{"compound": "Sn2PbSi", "space_group": "P-4m2", "system": "on the lattice of Sn2GeSi", "method": "PW91", "remark": "doubtful", "N(E) within ~0.2 eV of EF [states/eV per atom]": 0.081}
{"compound": "orthorhombic NiCoIrTa", "space_group": "Pmmm, #47", "method": "PBE", "V/N [Å³/atom]": 13.2}
{"compound": "tetragonal Sn2Ni2La", "space_group": "I4/mmm, #139", "method": "PBEsol", "V/N [Å³/atom]": 20.3}
{"compound": "rhombohedral ordered In0.6Ga0.4Sb", "space_group": "R3m, #160", "system": "(0001) biaxial strain, ε = +1.5%", "method": "MACE-MPA-0 (machine-learned potential)", "V/N [Å³/atom]": 34.3}
{"compound": "rhombohedral Pt3FeHf2", "space_group": "R-3m, #166", "method": "LDA", "N(E) within ~0.2 eV of EF [states/eV per atom]": 0.949, "spin polarization ratio near the Fermi energy [%]": -60.60, "largest on-site spin moment [Bohr magnetons]": 1.957}
{"compound": "K3InF6", "space_group": "Fm-3m", "method": "MACE-MPA-0 (machine-learned potential)", "V/N [Å³/atom]": 19.6, "experiment": "K3InF6 (Fd-3): volume 17.36 Å³/atom (diffraction)"}
{"compound": "tetragonal RuZrSr2O6", "space_group": "I4/m, #87", "method": "PBE", "V/N [Å³/atom]": 13.3}
{"compound": "monoclinic Al4Ga2As3Sb3", "space_group": "Cm, #8", "system": "+4.5% shear deformation between [100] and [010]", "method": "PBEsol", "mean NN distance [Å]": 2.505, "d_min(Sb–first shell) [Å]": 2.589, "longest Sb bond length in the first coordination shell [Å]": 2.666}
{"compound": "trigonal B3NPAs", "space_group": "P3m1, #156", "method": "PBEsol", "V/N [Å³/atom]": 10.4}
{"compound": "trigonal Mg2SrP2", "space_group": "P-3m1, #164", "method": "PBE", "CBM effective mass [m0]": 0.39}
{"compound": "Ag", "space_group": "Fm-3m", "method": "SCAN", "V/N [Å³/atom]": 17.1, "experiment": "volume 16.87 Å³/atom (diffraction)"}
{"compound": "trigonal In4Te2SeS", "space_group": "P3m1, #156", "method": "PBE+D3(BJ)", "lattice parameter a [Å]": 4.146, "unit-cell parameter c [Å]": 16.71, "D_calc [g/cm3]": 5.511, "mean NN distance [Å]": 2.715, "d_min(Te–first shell) [Å]": 2.810, "longest Te bond length in the first coordination shell [Å]": 2.813}
{"compound": "rhombohedral GeScInS4", "space_group": "R3m, #160", "method": "HSEsol", "calculated Eg^dir [eV]": 1.616}
{"compound": "trigonal PtTa4C4Sn", "space_group": "P3m1, #156", "method": "PBEsol", "ΔHf [eV/atom]": 0.13}
{"compound": "orthorhombic Pb8HgAu", "space_group": "C222, #21", "method": "PBE", "V/N [Å³/atom]": 31.2}
{"compound": "alpha-Cs3Sb2Cl9", "space_group": "P321", "system": "at 6 GPa", "method": "PBEsol", "CBM effective mass [m0]": 0.37}